Simulation summary

When Co4Nb2O9 (P-3c1) is measured, the ordered moment is 2.82 μB (for Co, at 5 K, by neutron diffraction, on a single crystal). Within r²SCANh, corundum-type Co$_{4}$Nb$_{2}$O$_{9}$ is found to have a spin magnetic moment of Co of 2.59 μ_B.